1. In4Al2B2Sb7As (Amm2): PBEsol V/N 28.2 Å3/atom
2. Cu2 In1 La1 (Fm-3m, No. 225): r2SCAN V/N 20.1 Å3/atom; vs expt.: volume = 20.04 Å³/atom (diffraction)
3. Al2 Cu1 (Immm, No. 71), (110)-oriented surface, 11.3 Å film: LDA (remark: doubtful: it includes the strain energy of another functional's geometry) surface energy 0.94 J/m2
4. WMoS2Se2 (Pm), sheet, 1 layer: r2SCAN+D3(BJ) hole effective mass (harmonic mean over directions) 0.489 m_e
5. ordered Hf0.5Zr0.5N (Pmmn, No. 59), (100)-oriented surface, 7.9 Å film: PBE DOS near E_F (about ±0.2 eV) 0.521 states/eV per atom
6. O3 Pd1 Sr2, slab cut parallel to the (001) plane, about 13 Å thick: HSE06@PBE theoretical minimum vertical band gap 2.243 eV
7. Fe2 Ni1 Ru1 (P4/mmm, No. 123): PBE DOS near E_F (about ±0.2 eV) 1.696 states/eV per atom, mean Fermi speed 1.836 10⁵ m/s, spin polarization near the Fermi level -24.13 %, shear modulus (VRH average) 41.78 GPa, Hill Young's modulus E_H 114.2 GPa, elastic constant C11 199.9 GPa
8. ordered Al0.2In0.4Ga0.4P (I-4m2, No. 119), germanium-for-phosphorus substitution (Ge_P) (next to 4 In), 1 in 25: LDA (remark: doubtful: it includes the strain energy of another functional's geometry) energy of substitution 1.58 eV
9. ordered Hf0.75Ti0.25O2 (Immm, No. 71), (010)-oriented surface, 10.0 Å film: LDA+U (remark: doubtful: it includes the strain energy of another functional's geometry) surface energy 1.39 J/m2
10. Ba2ScTaO6 (Amm2), neutral Cu interstitial, 30-atom cell: RPBE (remark: doubtful) M_tot per cell 0.111 Bohr magnetons, maximum local spin moment 0.027 Bohr magnetons
11. Co1 Fe2 O3, slab cut parallel to the (001) plane, about 13 Å thick, with Sn for the outermost Fe: LDA DOS near E_F (about ±0.2 eV) 0.639 states/eV per atom, spin polarization near the Fermi level -41.94 %, maximum local spin moment 3.506 Bohr magnetons
12. As1 Br1 Nb1 (Cm, No. 8): MACE-MPA-0 (machine-learned potential) (remark: doubtful: it relaxed to a cell whose proportions differ from the given one's by over 8%) V/N 23.8 Å3/atom
13. Cu2O (red copper oxide) (Pn-3m, No. 224), manganese-for-copper substitution (Mn_Cu), 1 in 16: PBE+U (remark: doubtful: the moment doesn't fit the electron count, so bands are partly filled on this k-mesh) M_tot per cell 4.405 Bohr magnetons, maximum local spin moment 4.373 Bohr magnetons
14. fluorite calcium difluoride, (111)-oriented surface, 15.7 Å film: r2SCAN (remark: doubtful: it includes the strain energy of another functional's geometry) surface energy 0.48 J/m2; vs expt.: surface energy = 0.45 J/m² ((111) face, 298 K)
15. Al (aluminium), neutral interstitial nitrogen atom (N_i), 27-atom cell: PBE maximum change in position of a host atom 0.125 Å
16. ordered Sn0.5Ge0.5 (C2/m, No. 12), (100)-oriented surface, 16.1 Å film: PBEsol surface energy 0.54 J/m2
17. MgIn2Se4 (magnesium indium selenide) (R-3m, No. 166), silver-for-magnesium substitution (Ag_Mg), 1 in 4: rev-vdW-DF2 energy of substitution 2.99 eV
18. As2 Mn1 Y1 (P4/nmm, No. 129), (100)-oriented surface, 7.7 Å film: PBEsol magnetic moment per atom 0.55 Bohr magnetons per atom
19. NaI (sodium iodide) (Fm-3m, No. 225), (110)-oriented surface, 11.3 Å film: HSE06 theoretical minimum vertical band gap 4.165 eV; vs expt.: bulk NaI (Fm-3m): band gap = 5.9 eV (300 K, Tl-activated scintillator)
20. W2MoSi6 (C222), neutral W vacancy, 36-atom cell, from the pure elements: LDA (remark: doubtful: it includes the strain energy of another functional's geometry) E_form 2.50 eV
21. InGa4P5 (I-4): GFN1-xTB (tight binding) V/N 23.0 Å3/atom
22. Pd1 Sn4 (Ccce, No. 68), (110)-oriented surface, 8.4 Å film: PBEsol DOS near E_F (about ±0.2 eV) 0.470 states/eV per atom
23. ordered In0.5Ga0.5S0.5Se0.5 (Cm, No. 8), two-dimensional structure, 1 layer: rev-vdW-DF2 ΔH_f -0.52 eV per atom
24. rutile germanium(IV) oxide, boron-for-germanium substitution (B_Ge), 1 in 8: LAK M_tot per cell 0.969 Bohr magnetons, maximum local spin moment 0.233 Bohr magnetons